Computed values

With HSE06+D3(BJ), we obtain for HfZr₂TiTe₈ [P2/m, #10] (remark: doubtful: it includes the strain energy of another functional's geometry) a formation energy from the elements of -0.95 eV/atom.
With GGA-PBEsol, we obtain for a (100)-oriented film of HfZrZn₄ (film thickness ca. 8 Å, Miller–Bravais indices {11-20} in the hexagonal parent, Li substitution at the outermost Zn positions) a DOS within ~0.2 eV of E_F of 0.996 states/eV per atom.
With TM, we obtain for tellurium substituting for selenium in GaPSe₄ [P4̄2c, #112] (1 out of 32) (remark: doubtful: it includes the strain energy of another functional's geometry) an energy of substitution of 0.44 eV.
With GGA-PBEsol, we obtain for the (001) surface plane of HoAgTe₂ [P4̄2₁m, #113] (9.3 Å thick film) a mean nearest-neighbour distance of 2.888 Å, a slab thickness d between the centres of the outermost atoms of 7.466 Å and a minimum atomic pair distance r_min of 2.855 Å.
Calculations on the (100) surface plane of Ba₂Sc₂Sb₂P [I4/mmm, #139] (4.9 Å thick film) with GGA-PBEsol yield a DOS within ~0.2 eV of E_F of 1.131 states/eV per atom.
Calculations on the (100) surface plane of Sc₂In₃GaN₆ [C2/m, #12] (4.8 Å thick film) with HISS+SOC yield a conduction band minimum below the vacuum level of 3.95 eV.
With optB86b-vdW, we obtain for a neutral As-on-Sb antisite (site 1 of 4) in Al8As3Sb5 [Pm] (64-atom cell, from the pure elements) (remark: doubtful: it includes the strain energy of another functional's geometry) an E_f of -0.70 eV.
With GGA-PBEsol, we obtain for the (100) surface plane of YbNi₂Ge₂ [I4/mmm, #139] (4.0 Å thick film) a calculated band gap of 0.00 eV. In the lab, bulk YbNi2Ge2 (I4/mmm) shows a band gap of 0 eV (a metal, no gap).
With HSE, we obtain for the (001) surface plane of scheelite-type potassium pertechnetate (12.6 Å thick film) an E_vac − E_VBM of 8.73 eV.
Calculations on the (110) surface plane of Sc₂AgGa [P4/mmm, #123] (11.7 Å thick film) with GGA-PBEsol yield a calculated band gap of 0.00 eV.
Calculations on the (101) surface of NbPd [P4/mmm] (9.2 Å film) with GGA-PBEsol yield a work function φ of 4.74 eV.
With r2SCAN0, we obtain for anorpiment (As2S3) [P-1] a calculated width of the largest electronic gap close to E_F of 3.545 eV and a calculated gap between the highest occupied and lowest unoccupied levels of 3.545 eV. Measurements on As2S3 (amorphous) find an optical gap of 2.32 eV (Tauc plot).
Calculations on the (110) surface plane of Ba₃Pb₅ [Cmcm, #63] (14.0 Å thick film) with GGA-PBEsol yield a work function φ of 2.97 eV.
Calculations on selenium substituting for aluminum in scandium aluminate perovskite [Pnma, #62] (1 out of 8) with TASK yield a total spin moment m_s of the cell of 1 Bohr magnetons and a maximum spin magnetic moment on a single atom of 0.440 Bohr magnetons.
Calculations on the (110) surface plane of Sc₃Ru₂Ni [P4/mmm, #123] (6.7 Å thick film) with r²SCAN yield a work function φ of 4.12 eV.
Calculations on the (010) surface plane of Y₃Co₂Sn₃ [C2/m, #12] (6.5 Å thick film) with HSE12s yield a calculated band gap of 0.00 eV.